Calculated properties

Task: estimate the r2SCAN+U result for chromium dioxide (CrO$_2$) (space group Pbca).
Answer: bulk modulus B 212 GPa
Experiment gives CrO2 (P42/mnm) a bulk modulus of 235 GPa (powder, high-pressure X-ray diffraction).

Q: What does r2SCAN+rVV10 give for Ag2GeO3 (space group P42/n)?
A: The bulk modulus B is 77 GPa.